Calculated properties

Q: What does HSE06 give for BaAgIn2 [R3m]?
A: The atomic volume is 31.5 Å³ per atom.

Task: estimate the r2SCAN+D3(BJ)-ATM result for LaPdZn2 [R3m].
Answer: atomic volume 20.9 Å³ per atom

Measurements on Ta2C (P-3m1) find a volume of 13.77 Å³/atom (293 K, diffraction).
Task: estimate the LDA result for Ta2C (tantalum hemicarbide) [P-31m].
Answer: atomic volume 13.4 Å³ per atom

Q: What does PBEsol+U give for the magnesium cadmium zinc selenide MgCd2ZnSe4 [Cm]?
A: The atomic volume is 26.1 Å³ per atom.

Task: estimate the PET-OMat-S (machine-learned potential) result for the yttrium nickel silicide YNiSi2 [Amm2].
Answer: atomic volume 19.1 Å³ per atom

Task: estimate the HISS result for PtGaGe [F-43m].
Answer: atomic volume 17.4 Å³ per atom

Task: estimate the PBEsol result for GeSi9 [Imm2].
Answer: atomic volume 20.3 Å³ per atom

Task: estimate the PBEsol result for the titanium niobium silicide Ti2NbSi2 [P4/mbm] (+1.5% uniaxial strain along [110]).
Answer: atomic volume 15.1 Å³ per atom

When unstrained NbTe2 (C2/m) is measured, the volume is 26.20 Å³/atom (diffraction).
Task: estimate the HSE06+D3(BJ) result for 1T-niobium ditelluride (-1.5% uniaxial strain along [1-100]).
Answer: atomic volume 23.8 Å³ per atom

Task: estimate the GFN1-xTB (tight binding) result for Ge3Si2C [I-4m2] (at 5 GPa).
Answer: atomic volume 18.8 Å³ per atom

Task: estimate the MS2 result for Ge2Si [I41/amd] (+2% biaxial strain in the (110) plane).
Answer: atomic volume 22.4 Å³ per atom

Task: estimate the PBEsol result for ordered Cd0.25Zn0.75S [R3m].
Answer: atomic volume 20.5 Å³ per atom

Task: estimate the optB88-vdW result for Ti4GeC2Sb [P-6m2].
Answer: atomic volume 14.3 Å³ per atom

Task: estimate the rSCAN result for Sr3CaSO3 [Pm-3m].
Answer: atomic volume 19.6 Å³ per atom

As measured, Cu2HgI4 (I-42m) has a volume of 32.45 Å³/atom (diffraction).
Task: estimate the r²SCAN result for beta-copper(I) tetraiodomercurate(II).
Answer: atomic volume 33.4 Å³ per atom

Q: What does rVV10 give for 3R-niobium disulfide [R3m]?
A: The atomic volume is 20.0 Å³ per atom.

Q: What does LDA give for the barium tungsten aluminum oxide Ba2WAlO6 [Fm-3m]?
A: The atomic volume is 12.1 Å³ per atom.

Task: estimate the r²SCAN result for BeZn4Se3Te2 [Imm2] (-1.5% uniaxial strain along [010]).
Answer: atomic volume 23.6 Å³ per atom

In experiments on BP (F-43m), the volume is 11.77 Å³/atom (diffraction).
Task: estimate the vdW-DF3-opt1 result for wurtzite BP [P63mc].
Answer: atomic volume 11.6 Å³ per atom

Q: What does r²SCAN give for the zirconium tungsten molybdenum nitride Zr2WMo3N6 [P312]?
A: The atomic volume is 10.7 Å³ per atom.

Task: estimate the r²SCAN result for AgCuZnGeTe4 [I-4] (-0.75% biaxial strain in the (001) plane).
Answer: atomic volume 28.7 Å³ per atom

Task: estimate the PBEsol+D3 result for Ag2SiS3 [Cc].
Answer: atomic volume 19.9 Å³ per atom

Q: What does PBEsol give for LuInB2O6 [R-3]?
A: The atomic volume is 10.9 Å³ per atom.

Task: estimate the SevenNet-l3i5 (machine-learned potential) result for the potassium copper chloride KCuCl2 [R-3m] (+1% biaxial strain in the (0001) plane).
Answer: atomic volume 38.9 Å³ per atom

Task: estimate the r2SCAN+D3(BJ) result for the magnesium vanadium iodide MgVI4 [R-3m] (+2.4% uniaxial strain along [11-20]).
Answer: atomic volume 33.8 Å³ per atom

Q: What does MACE-MPA-0 (machine-learned potential) give for LaInSeS [Pm]?
A: The atomic volume is 26.0 Å³ per atom.

Task: estimate the MACE-MPA-0 (machine-learned potential) result for the Zr-Rh compound ZrRh5 [P2/m].
Answer: atomic volume 15.1 Å³ per atom

Task: estimate the r²SCAN result for the Sc-Zn-Cd-Sn compound Sc4ZnCd3Sn4 [Imm2] (remark: doubtful: it relaxed to a cell whose proportions differ from the given one's by over 8%).
Answer: atomic volume 22.1 Å³ per atom

Q: What does PBEsol give for Ag2HgSiTe4 [I-42m]?
A: The atomic volume is 30.6 Å³ per atom.

Task: estimate the PET-MAD-S 1.6 (machine-learned potential) result for Ti2MoZr6N3 [C2/m].
Answer: atomic volume 16.9 Å³ per atom

Task: estimate the r²SCAN result for ordered Mg0.75Hg0.25Te [P-43m].
Answer: atomic volume 34.2 Å³ per atom

Task: estimate the MACE-MPA-0 (machine-learned potential) result for Ti3InN [Cmmm].
Answer: atomic volume 15.6 Å³ per atom